GAM gives Fr2NaAsBr6 (Fm-3m) a m_h* (harmonic average over directions) of 1.922 m_e.
DFT (LDA) predicts that boron on the silicon site (BSi) in O5SiZn2 (Imm2, #44) (1 in 4) (remark: doubtful) has a total spin moment per cell of 0.029 μB and a maximum local spin moment of 0.209 μB.
HISS predicts that S6Se2Sn3Ta (Pm, #6) has a theoretical band gap of 0.00 eV.
hybrid DFT (HSE06) gives CdCrIO6(11-20) (P312, #149) (10.2 Å film) (remark: not the ground state) a theoretical band gap of 2.47 eV.
hybrid DFT (HSE06) gives BaPtGa3 intermetallic (C2/c, #15) an average DOS within approximately ±0.4 eV of the Fermi level of 0.342 states/eV per atom.
In the lab, TiTe2 (1T-CdI2 type, P-3m1) shows a work function of 5.5 eV ((001) face, very-low-energy electron diffraction). DFT (r2SCAN) gives a two-dimensional (2D) nanosheet of titanium ditelluride (R-3m, #166) (1 layer) a WF of 4.92 eV.
DFT (r2SCAN) predicts that the (001) surface of tantalum titanium oxide (TaTi2O6) (P4_2/mnm, #136) (4.5 Å film) has a maximum local spin moment of 0.371 μB.
DFT (r2SCAN) gives titanium tantalum carbide (TiTaC2) (I4_1/amd, #141) a unit-cell parameter a of 4.400 Å and a lattice parameter c of 8.799 Å.